Calculated properties

formula & space group & functional & result & measured \\
\hline
enargite-type Cu3PSe4 & - & r2SCAN meta-GGA & calculated Eg (direct) 0.361 eV & optical gap 1.4 eV (at room temperature, by diffuse reflectance, on a powder) \\
PbF4 & C2/c & mBJ & calculated Eg 2.96 eV & - \\